First-principles data

According to HSE06, InGa$_5$P$_4$As$_2$ (P3m1) (at the lattice parameters of InAl$_5$P$_4$As$_2$) has a computed band gap of 1.2 eV.

According to PET-OMAD-S+D3(BJ) (machine-learned potential), Cs$_2$TlCl$_3$ (Immm) (+1.5% equibiaxial strain in (001), other strain components zero) has a frequency of the lowest Γ-point optical mode (negative values denote imaginary frequencies) of -51.53 1/cm.

At the MS-B86bl level, CaPbCdO$_2$ICl (Cm) shows a hole conductivity effective mass (directional harmonic mean) of 1.341 m_e and an enthalpy of mixing ΔH$_{mix}$ from the Cm end members CaPbCdO$_2$Cl$_2$ and CaPbCdO$_2$I$_2$ of -3.796 meV/atom.

According to rev-vdW-DF2, AlSc$_2$Ga$_2$N$_5$ (R$\bar{3}$m) has a computed lowest direct bandgap of 1.527 eV.

According to r2SCAN, GaAl$_5$As$_6$ (C222) has a mean atomic volume of 23 Å3/atom.

At the PBEsol level, Ta4As5P3 (P1) shows a largest normal-mode wavenumber at the simulation cell's Brillouin-zone center of 371.9 1/cm and an enthalpy of mixing ΔH$_{mix}$ from the C2/m end members TaP$_2$ and TaAs$_2$ of 13.24 meV/atom.

According to r2SCAN, γ-CsPbI$_3$ (Pnma) has a mean atomic volume of 47 Å3/atom. In the lab, CsPbI3 (Pnma) shows a volume of 44.39 Å³/atom (293 K, diffraction).

According to PBEsol, LiCuHgSiS$_4$ (I$\bar{4}$) has a frequency of the lowest Γ-point optical mode (negative values denote imaginary frequencies) of 49.52 1/cm.

According to HSE06, In$_4$N$_3$As (Pm) has a mean atomic volume of 18 Å3/atom.

At the PET-OMat-S (machine-learned potential) level, Ba2MgInAl6 (C222) shows a polycrystalline shear modulus in the Voigt-Reuss-Hill approximation of 30.51 GPa, a Young's modulus E in the Hill approximation of 74.57 GPa, a largest normal-mode wavenumber at the simulation cell's Brillouin-zone center of 306.6 1/cm, an enthalpy of mixing ΔH$_{mix}$ from the I$\bar{4}$m2 end members BaMgAl$_3$ and BaInAl$_3$ of -5.475 meV/atom, a ν (Hill average) of 0.222 and a polycrystalline longitudinal sound velocity of 4.757 km/s.

According to WC, AuCuGa$_2$Te$_4$ (I$\bar{4}$2m) has a polycrystalline shear modulus in the Voigt-Reuss-Hill approximation of 20.94 GPa, a Young's modulus E in the Hill approximation of 55.85 GPa, a C$_{11}$ of 74.17 GPa, a C$_{12}$ of 45.87 GPa, a C$_{13}$ of 47.49 GPa and a C$_{33}$ of 72.88 GPa.

According to HSE06, In$_2$Ga$_3$As$_4$P (Cm) has an electron band mass of 0.06 m_e.

According to r2SCAN+SOC, ScAu$_5$Si (P4/mmm) has a DOS near E$_F$ (about ±0.2 eV) of 0.455 states/eV per atom.

At the SOGGA level, YSc2InN4 (P4/mmm) (+2% biaxial strain in the (001) plane) shows a total energy per atom referenced to zero strain of 11.11 meV/atom and a mean in-plane stress σ$_∥$ (positive = tensile) of 7.055 GPa.

According to PET-OMat-S (machine-learned potential), HfZrCoNi (Amm2) (-2% biaxial strain in the (001) plane) (remark: without LO-TO splitting) has a highest phonon wavenumber at q = 0 (without LO–TO splitting) of 222 1/cm.

According to r2SCAN, InGa$_6$P$_7$ (Imm2) has a computed band gap of 1.7 eV.